Computed values

compound; space group; system; lab value; functional; remark; theoretical band gap [eV]
YCl; R-3m; -; -; HSE06; -; 0.00
Na2YBiTe4; P2/m, monoclinic; under biaxial strain of +1% in the (100) plane; -; GW (G0W0 from r2SCAN); -; 2.06
Mg3Zn2Cu; Cmmm, orthorhombic; in the unit cell of Mg3Au2Cu; -; WC; -; 0.00
PdPt3Zn4; P4/mmm, tetragonal; -; -; N12; -; 0.00
Ti6SeO5; P-62m; -1% biaxial strain in the (10-10) plane; -; r2SCAN; -; 0.00
ordered Ga0.5Al0.5As0.75Sb0.25; C2, monoclinic; under biaxial strain of -1% in the (001) plane; -; HISS; -; 1.86
TaHfWMo; F-43m, cubic; -; -; HSE06; -; 0.00
Al5N3As2; R3m, rhombohedral; -; -; HISS; -; 0.00
YTlSTe; R3m, rhombohedral; -; -; N12-SX; -; 1.96
AgRuAu2; I-4m2, tetragonal; -; -; HSE06; -; 0.00
Mg2AgZnHg2; C2/m, monoclinic; -; -; r2SCAN; -; 0.00
ZnCdTe2; Pmn21; -; -; B3PW91; -; 2.20
ordered Ta2Ge0.5Si0.5N; P-6m2, hexagonal; in the unit cell of V4GeSiN2; -; N12; -; 0.00
rock-salt CdS; Fm-3m; +1% biaxial strain in the (111) plane; unstrained CdS (wurtzite, zincblende): band gap = 2.42 eV (300 K, direct); HSE06; -; 1.18
YSc5WO12; P1, triclinic; under biaxial strain of +1% in the (001) plane; -; PBEsol; -; 3.21
Mg3BN3; P63/mmc, hexagonal; under biaxial strain of +0.75% in the (0001) plane; -; MS1; -; 1.76
Sn3Te2I2; C2/m, monoclinic; -; -; LDA; -; 0.58
Ga6AlAsSb6; Imm2, orthorhombic; uniaxial strain ε = -0.5% along [100]; -; HISS+SOC; -; 1.10
MgSiN2; P3m1, trigonal; in the unit cell of MgGeN2; unstrained MgSiN2 (wurtzite-type superstructure, orthorhombic, Pna21): band gap = 5.6 eV (powder, X-ray absorption and emission spectroscopy); r2SCAN; -; 1.56
Ta3ZrW2; P4/mmm, tetragonal; -; -; HSE06; -; 0.00
AgZn2AlSe2S2; Fmm2, orthorhombic; -; -; DD-RSH-CAM; -; 3.13
Ge5Sn; I-4m2; -; -; HSE06; doubtful; 0.20
CdGeTeO6; P312, trigonal; -; -; HSE06; -; 3.77
ordered CsNa0.5Li0.5MnTe2; C222, orthorhombic; -; -; HSE06; not the ground state; 2.38